Computed values

At the LDA level, AlO₃Sc (R3c, No. 161) shows a V/N of 9.5 Å³/atom. In experiments on AlO3Sc (Pnma), the volume is 9.30 Å³/atom (283 K, diffraction). According to PBE, PPbPt₂Y (P4/nmm, No. 129) has a V/N of 20.7 Å³/atom.